DFT results

SrPdP2O7 in Imma by HSE => electronic permittivity 2.99, refractive index 1.73, birefringence 0.050, reflectance below the gap 0.071, electronic polarisability 14.2 Å³ per formula unit
CaZn3F8 in Cm by r²SCAN (remark: signs depend on the cell's orientation) => Pockels coefficient (r13) 0.32 pm/V, Pockels coefficient (r23) 0.20 pm/V, Pockels coefficient (r21) 0.16 pm/V, Pockels coefficient (r42) -0.04 pm/V
CrMoF6 in R-3 by r2SCAN+U and HSE06 => strongest infrared line 514 cm-1, strongest infrared line's intensity 1702 km/mol, total infrared intensity 3109 km/mol, highest polar longitudinal frequency 681 cm-1
YCu2Ge2 in I4/mmm by r²SCAN => compliances at 0 K (S11 + S12) 5.49 1/TPa, compliances at 0 K (S13) -2.26 1/TPa, compliances at 0 K (S33) 7.28 1/TPa
AuIn5Te8 in C2, at 300 kelvin by r2SCAN+rVV10 => cubic forces at classical thermal displacements percent of harmonic 21, four phonon percent of heat carrying phonons scattering 22, tunnelling percent of conductivity 9
SrYAgTe2Se in Cmcm by r2SCAN+rVV10 => vibrational free energy (50 K) 19 meV/atom, vibrational free energy (100 K) 12 meV/atom, vibrational free energy (200 K) -17 meV/atom, vibrational free energy (298 K) -57 meV/atom, vibrational free energy (600 K) -224 meV/atom, vibrational free energy (1000 K) -507 meV/atom
Cu2MgSnTe4 in I-4, at 300 kelvin by r2SCAN+rVV10 => lattice thermal conductivity (a) 6.4 W/(m K), lattice thermal conductivity (b) 6.4 W/(m K), lattice thermal conductivity (c) 6.4 W/(m K)
yuanjiangite (AuSn) by r²SCAN => highest mode slope 3.9 cm-1/GPa, highest mode Gruneisen parameter 2.20, least Gruneisen parameter of modes from 50 cm-1 1.9, bulk modulus 85 GPa
Tb3NS3 in Pnma, at 300 kelvin by r²SCAN => lattice thermal conductivity 2.6 W/(m K), isotopically pure lattice thermal conductivity 2.6 W/(m K), lattice thermal conductivity in 100 nm grains 1.9 W/(m K), lattice thermal diffusivity 1.5 mm²/s, isochoric heat capacity 1.74 MJ/(m³ K), heat capacity weighted anharmonic linewidth percent of frequency 1.8
titanium diphosphide (TiP2) in Pnma by r²SCAN => percent change of axes for 1 percent of volume (a) 0.38, percent change of axes for 1 percent of volume (b) 0.35, percent change of axes for 1 percent of volume (c) 0.27
Y4Hf3O12 in P-1, electrons by HSE06 + spin-orbit coupling => highest power factor over relaxation time (300 K) 4.8 ×10¹⁰ W/(m K² s), highest power factor over relaxation time (600 K) 8.8 ×10¹⁰ W/(m K² s), highest power factor over relaxation time (900 K) 11 ×10¹⁰ W/(m K² s)
barium zinc oxysulfide (BaZnOS) in Cmcm by r²SCAN => rms displacement at 298 K (Ba, a) 0.089 Å, rms displacement at 298 K (Ba, b) 0.096 Å, rms displacement at 298 K (Ba, c) 0.091 Å, rms displacement at 298 K (Zn, a) 0.088 Å, rms displacement at 298 K (Zn, b) 0.085 Å, rms displacement at 298 K (Zn, c) 0.085 Å
Zn2Ge3O8 in P4_332, at 300 kelvin by r²SCAN => frequency below which heat is carried in 100 nm grains (50%) 66 cm-1, frequency below which heat is carried in 100 nm grains (90%) 155 cm-1
molybdenum(IV) telluride (MoTe2) in P-6m2 by HSE => electronic permittivity 12.5, refractive index 3.54, birefringence 1.801, reflectance below the gap 0.313, electronic polarisability 16.1 Å³ per formula unit; vs observed: MoTe2 (2H, P63/mmc): electronic permittivity = 20.3 (in the basal plane, infrared reflectivity), refractive index = 3.3 (at 1550 nm, along c, spectroscopic ellipsometry); MoTe2 (P63/mmc): size of the birefringence = 1.54 (roughly, negative, for light of 1,550 nm, by spectroscopic ellipsometry, on exfoliated multilayer flakes)
Zn4(P2S6)3 in C2/m by r2SCAN+rVV10 => isochoric specific heat at 298 K 0.573 J/(g K)
α-silver gallate in R-3m, holes by HSE06 + spin-orbit coupling => Seebeck coefficient at 300 K (doping 1e+18 per cm³) 694 μV/K, Seebeck coefficient at 300 K (doping 1e+19 per cm³) 496 μV/K, Seebeck coefficient at 300 K (doping 1e+20 per cm³) 301 μV/K, Seebeck coefficient at 300 K (doping 1e+21 per cm³) 126 μV/K
LiHo3Ge2O8F2 in C2/c, at 600 kelvin by r²SCAN => lattice thermal conductivity (a) 1.6 W/(m K), lattice thermal conductivity (b) 1.6 W/(m K), lattice thermal conductivity (c) 1.7 W/(m K)
GdRuO4 in P-1 by HSE => electronic permittivity 7.26, refractive index 2.69, birefringence 0.290, reflectance below the gap 0.210, electronic polarisability 11.9 Å³ per formula unit
Cs3MnBr5 in I4/mcm by r2SCAN+U+rVV10 => vibrational free energy (50 K) 12 meV/atom, vibrational free energy (100 K) 1 meV/atom, vibrational free energy (200 K) -36 meV/atom, vibrational free energy (298 K) -86 meV/atom, vibrational free energy (600 K) -283 meV/atom, vibrational free energy (1000 K) -604 meV/atom
YMgGa in P-62m, electrons by r2SCAN + spin-orbit coupling (remark: The undoped crystal's own electrons and holes change the coefficient by 10 μV/K or more up to 10²¹ per cm³ at 300 K, up to 10²¹ at 600 K and up to 10²¹ at 900 K, and the second set's often at heavier doping and lower temperature too. Those values hang on the overlap, and on giving electrons and holes the same relaxation time. r2SCAN can close a real gap. HSE06 gives these bands no gap) => highest power factor over relaxation time (300 K) 6.2 ×10¹⁰ W/(m K² s), highest power factor over relaxation time (600 K) 18 ×10¹⁰ W/(m K² s), highest power factor over relaxation time (900 K) 26 ×10¹⁰ W/(m K² s)
K3BiS3 in P213 by r2SCAN and r2SCAN+rVV10 => static dielectric constant 7.8
Cs2RbYF6 in Fm-3m, electrons by r2SCAN + spin-orbit coupling => Seebeck coefficient at 900 K (doping 1e+18 per cm³) -543 μV/K, Seebeck coefficient at 900 K (doping 1e+19 per cm³) -346 μV/K, Seebeck coefficient at 900 K (doping 1e+20 per cm³) -163 μV/K
BaCu2ZrS4 in I222 by r²SCAN => electronic permittivity 6.23, ionic permittivity 7.20, refractive index 2.50, birefringence 0.165, reflectance below the gap 0.183, electronic polarisability 29.3 Å³ per formula unit
beta-LaSc3(BO3)4 in R32, at 600 K by r²SCAN => lattice thermal conductivity (a) 2.0 W/(m K), lattice thermal conductivity (b) 2.0 W/(m K), lattice thermal conductivity (c) 1.6 W/(m K)